We ran r2SCAN+rVV10 on tetragonal PbYO2Br in #107 and found that its magnetic moment per atom is 0.0 μB/atom.
When triclinic Ac2CuTcO6 in #2 is calculated with r²SCAN, the heat of formation is -2.6 eV/atom.
We ran r2SCAN+rVV10 on tetragonal BaBi2O4Cl in #123 and found that its cell volume per atom is 19 Å3/atom.
We ran r²SCAN on orthorhombic W2OsB2 in #71 and found that its compression modulus is 356 GPa.
When tetragonal UAsS in #129 is calculated with GGA-PBE, the max. atomic moment is 2.05 μB, the saturation magnetization is 0.46 T, the absolute value of the spin polarization at E_F is 88 % and the energy of the lowest non-ferromagnetic order relative to the ferromagnetic state is 6 meV per magnetic atom. In the lab, UAsS (P4/nmm) shows an ordered moment of 1.14 μB (for U, neutron diffraction) and a saturation moment per atom of 0.39 μB (4.2 K, spontaneous moment from easy-axis magnetisation).
We ran r²SCAN on orthorhombic ReRuSiP in #26 and found that its heat of formation is -0.5 eV/atom.
We ran GGA-PBE on YNiAl4Ge2 in R-3m and found that its D_calc is 4.43 g/cm^3, its decomposition energy (negative if stable) is -33 meV per atom, its E_coh is 4.26 eV/atom and its total DOS at the Fermi energy is 0.18 per eV per atom.
We ran GGA-PBE on cubic GdPt3 in #221 and found that its max. atomic moment is 6.94 μB, its saturation magnetization is 0.00 T, its absolute value of the spin polarization at E_F is 0.0 % and its energy of the lowest non-ferromagnetic order relative to the ferromagnetic state is -4 meV per magnetic atom.
We ran HSE on tetragonal Th3O4S2 in #129 and found that its calculated smallest valence-to-conduction band separation at the same k-point is 2.25 eV.
When hexagonal Hf5Au3B in #193 is calculated with r2SCAN+rVV10, the D_calc is 15.30 g/cm^3, the decomposition energy (negative if stable) is 34 meV per atom, the E_coh is 6.26 eV/atom and the total DOS at the Fermi energy is 0.63 per eV per atom.
We ran r2SCAN+U on MnCrVO4 in Imma and found that its calculated band gap is 1.2 eV.
When Sn2(BF4)F3 in C2/m is calculated with r2SCAN+rVV10, the cell volume per atom is 15 Å3/atom. Experiment gives Sn2(BF4)F3 (P21/c) a volume of 16.80 Å³/atom (diffraction).
When perovskite RbMnF3 in Pm-3m is calculated with r²SCAN, the D_calc is 4.32 g/cm^3, the decomposition energy (negative if stable) is -27 meV per atom and the E_coh is 4.33 eV/atom. As measured, it has a density of 4.298 g/cm³ (single crystal, 298 K, X-ray lattice constant).
When rhombohedral Ag2ReCl6 in #148 is calculated with r2SCAN+rVV10, the D_calc is 5.04 g/cm^3, the decomposition energy (negative if stable) is -30 meV per atom and the E_coh is 3.30 eV/atom.
We ran r2SCAN+rVV10 on triclinic Tl4Bi3Cu3O8 in #1 and found that its D_calc is 8.75 g/cm^3, its decomposition energy (negative if stable) is 121 meV per atom and its E_coh is 3.72 eV/atom.
We ran r2SCAN+U on tetragonal CsVF4 in #123 and found that its calculated smallest valence-to-conduction band separation at the same k-point is 1.74 eV.
When tetragonal SiS2 in #122 is calculated with rev-vdW-DF2, the magnetic moment per atom is 0.0 μB/atom.
We ran r²SCAN on tetragonal TiMoSn4 in #140 and found that its cell volume per atom is 22 Å3/atom.
We ran r²SCAN on monoclinic FeH2F5 in #15 and found that its magnetic moment per atom is 0.0 μB/atom.
We ran r2SCAN+rVV10 on tetragonal BaIrSi in #129 and found that its D_calc is 7.08 g/cm^3.
We ran r2SCAN+rVV10 on AcTh2PS4 in I4/mcm and found that its first-step mass loss due to S release is 1.9 %.
We ran HSEsol on trigonal Li5Te2Br in #156 and found that its calculated band gap is 3.2 eV.
When monoclinic NaTiF5 in #11 is calculated with r2SCAN+rVV10, the D_calc is 2.93 g/cm^3 and the E_coh is 4.99 eV/atom.
When orthorhombic K2CoO2 in #72 is calculated with r²SCAN, the D_calc is 3.39 g/cm^3, the decomposition energy (negative if stable) is 110 meV per atom and the E_coh is 3.69 eV/atom.
When Sc7Os2Te2 in Imm2 (no spin) is calculated with r²SCAN, the cell volume per atom is 22 Å3/atom.
When monoclinic Li3Fe2O5 in #12 is calculated with r2SCAN+U, the cell volume per atom is 9 Å3/atom.
When orthorhombic CsPd6S3 in #65 is calculated with r²SCAN, the magnetic moment per atom is 0.0 μB/atom.
When MnThBr6 in R3 is calculated with r²SCAN, the cell volume per atom is 35 Å3/atom.
When monoclinic MnFeO3 in #12 is calculated with r²SCAN, the max. atomic moment is 3.44 μB, the saturation magnetization is 0.00 T and the energy of the lowest non-ferromagnetic order relative to the ferromagnetic state is -298 meV per magnetic atom.
We ran r2SCAN+rVV10 on trigonal YMnBr in #164 and found that its cell volume per atom is 25 Å3/atom.
When monoclinic Bi2O2(SeO3) in #9 (gap: HSE06, wavelength: 589, thickness: 500) is calculated with r2SCAN+rVV10 with independent particles and HSE06's gap, where absorption reaches 1 per μm (remark: by direct transitions alone, 0.13 eV above the indirect gap), the photon energy at which the absorption coefficient reaches 1 μm⁻¹ is 4.23 eV.
When orthorhombic CrMnFe4As2 in #38 is calculated with r²SCAN, the energy of the lowest non-ferromagnetic order relative to the ferromagnetic state is -69 meV per magnetic atom.